Calculated properties

r2SCAN predicts that the manganese selenide Mn2Se3 (R-3m) has a net spin moment of 1.60 μ_B/atom.
r2SCAN gives the manganese osmium fluoride MnOsF6 (P-1) an E_form of -2.27 eV atom⁻¹.
r2SCAN+rVV10 gives K3Ag3As2 (R-3m) a mean atomic volume of 26.9 Å^3/atom. When it is measured, the volume is 27.64 Å³/atom (diffraction).
r2SCAN gives CdLi2O4Si (P-42m) an E_form of -2.31 eV atom⁻¹.
r2SCAN+rVV10 gives CsRbO (R3m) a calculated density of 4.41 g/cm³, an energy relative to competing phases of 25 meV atom⁻¹ and an E_coh of 2.62 eV atom⁻¹.
a switching path (energies and Berry phases in r2SCAN+rVV10) predicts that HNaO3Si (P1) has an intrinsic ferroelectric switching field Esw of 989.1 MV/cm.
r2SCAN predicts that the barium gold aluminum silicide Ba2AuAlSi2 (P-6m2) has a net spin moment of 0.00 μ_B/atom.
r2SCAN predicts that Cs3F2O6TlV2 (P-3m1) has an optical dielectric constant calculated with r2SCAN of 3.13.